Computed values

AgCa₂In₃ in Pmm2 was studied in DFT-r2SCAN, where its shear elastic modulus equals 30.3 GPa, its Young modulus equals 74.2 GPa, its lateral contraction ratio ν equals 0.23, its density equals 5.71 g cm⁻³, its bulk modulus B equals 41.6 GPa and its elastic anisotropy index Aᵁ equals 0.54.

Within DFT-r2SCAN, BaAu5Ge2 in Immm is found to have an interband ε2 at 0.5 eV of 39, an interband ε2 at 0.75 eV of 34, an interband ε2 at 1 eV of 22, an interband ε2 at 1.25 eV of 17, an interband ε2 at 1.5 eV of 19 and an interband ε2 at 2 eV of 19.

Au6ZnGa2 in C2/m was studied in DFT-r2SCAN, where its interband ε2 at 0.5 eV equals 100, its interband ε2 at 0.75 eV equals 80, its interband ε2 at 1 eV equals 55, its interband ε2 at 1.25 eV equals 38, its interband ε2 at 1.5 eV equals 32 and its interband ε2 at 2 eV equals 14.

Within r2SCAN+U, Ba₂MgMo₄O₂₂Se₄ in P1 is found to have a calculated band gap Eg of 1.50 eV.

Heusler FeRu₂Si was studied in DFT-r2SCAN, where its m(Ru) equals 0.44 Bohr magnetons and its m(Fe) equals 3.21 Bohr magnetons. In the lab, it shows an ordered moment of 3.7 μB (Heusler, L21/B2, for Fe, 4.2 K).

Within r2SCAN+rVV10, C₈H₁₄ in P2₁/c is found to have a valence-band separation Ev1 − Ev2 of 0.00 eV.

GeSc₆Se₃Si₂ in C2/m was studied in DFT-r2SCAN, where its mean Bader atomic volume of scandium equals 11.4 Å³, its mean Bader atomic volume of germanium equals 30.2 Å³, its mean Bader atomic volume of silicon equals 30.1 Å³ and its mean Bader atomic volume of selenium equals 29.8 Å³.

Within DFT-r2SCAN, HfIrPtRh in Pmmm is found to have an average volume per atom of 15.4 Å^3/atom.

ordered Nb₂Ga₀.₅Al₀.₅ in P4/mcc was studied in DFT-r2SCAN, where its mean Bader atomic volume of niobium equals 17.8 Å³, its mean Bader atomic volume of gallium equals 16.9 Å³ and its mean Bader atomic volume of aluminum equals 15.2 Å³.

Within DFT-r2SCAN, Ba₄P₅Pt₅ in Cmcm is found to have a nearest-neighbour P–P distance of 2.38 Å, a shortest Pt–P distance of 2.39 Å and a shortest Ba–Pt distance of 3.26 Å.

Within r2SCAN shifted to the HSE06 gap, Ba2La4Ti5O18 in R3m is found to have a n(0) of 2.27, an electronic dielectric constant of 5.15, an index of refraction n for 589 nm light of 2.34, a long-wavelength birefringence of 0.052, a birefringence (λ = 589 nm) of 0.058 and an Abbe number (νd) of 23.

Within r2SCAN+U, NaCo(SO₄)F·2H₂O in P2₁/m is found to have a hole mass along the b-axis of 11 m₀.

Within DFT-r2SCAN, Ca2ZrIr4Ge3 in P-4m2 is found to have a shortest Ir–Ge distance of 2.47 Å, a shortest Zr–Ir distance of 2.62 Å and a shortest Ca–Ge distance of 3.16 Å.

Within DFT-r2SCAN, In₄MnPd₅ in P4/mmm is found to have a mean Bader effective charge QB of Mn of 0.86 e, a mean Bader effective charge QB of Pd of -0.66 e and a mean Bader effective charge QB of In of 0.61 e.

Within DFT-r2SCAN, AlBa₂In₃Mg₄ in P-4m2 is found to have a (ρλ)_max (worst transport axis) of 22.1 ×10⁻¹⁶ Ω m².

Ca6Cu2N in P21/c was studied in DFT-r2SCAN, where its (ρλ)_max (worst transport axis) equals 37.2 ×10⁻¹⁶ Ω m².

SmPdSb in P63/mmc was studied in DFT-r2SCAN, where its avg. Im ε_inter for λ from 800 to 2500 nm equals 16.

Within DFT-r2SCAN, La₃Os in Pnma is found to have a mean Bader effective charge QB of La of 0.74 e and a mean Bader effective charge QB of Os of -2.23 e.

Within r2SCAN+rVV10, Sn₃Te₄Tl₂ in C2/m is found to have an orbital-resolved DOS at EF for Tl 6s (eV⁻¹ per Tl atom) of 0.003, an orbital-resolved DOS at EF for Tl 6p (eV⁻¹ per Tl atom) of 0.016, an orbital-resolved DOS at EF for Sn 5s (eV⁻¹ per Sn atom) of 0.005, an orbital-resolved DOS at EF for Sn 5p (eV⁻¹ per Sn atom) of 0.019, an orbital-resolved DOS at EF for Te 5s (eV⁻¹ per Te atom) of 0.002 and an orbital-resolved DOS at EF for Te 5p (eV⁻¹ per Te atom) of 0.011.

CoSbSc in F-43m was studied in DFT-r2SCAN, where its bare intraband plasma frequency ħω_p equals 3.01 eV, its lowest plasmon frequency equals 15.56 eV, its solar energy absorption of an opaque layer equals 58 %, its visible transmittance T_vis at a film thickness of 10 nm equals 35 % and its avg. Im ε_inter for λ from 800 to 2500 nm equals 13.

Within DFT-r2SCAN, Cu3Ag2Au2 in C2/m is found to have a shortest Cu–Au distance of 2.60 Å and a shortest Cu–Ag distance of 2.74 Å.

CoCO3 in Cmcm was studied in r2SCAN+U, where its linear pressure coefficient of Eg equals -0.9 meV/GPa, its calculated band-gap deformation potential dE_g/d ln V equals 0.10 eV, its calculated V(∂Eg^dir/∂V) equals 0.01 eV, its d(log moment)/d(log volume) equals 0.05 and its bulk modulus B equals 116 GPa. Experimentally, CoCO3 (calcite structure, R-3c) has a bulk modulus of 125 GPa (powder, 300 K, high-pressure energy-dispersive XRD).

Within r2SCAN shifted to the HSE06 gap, Na₃PaS₈Y₃ in R-3m is found to have a refractive index at 589 nm (E ⊥ c) of 2.22 and a nc(589 nm) of 2.10.

Within DFT-r2SCAN, Co₃MnN in Pm-3m is found to have a total magnetic moment per atom of 1.69 μB/atom.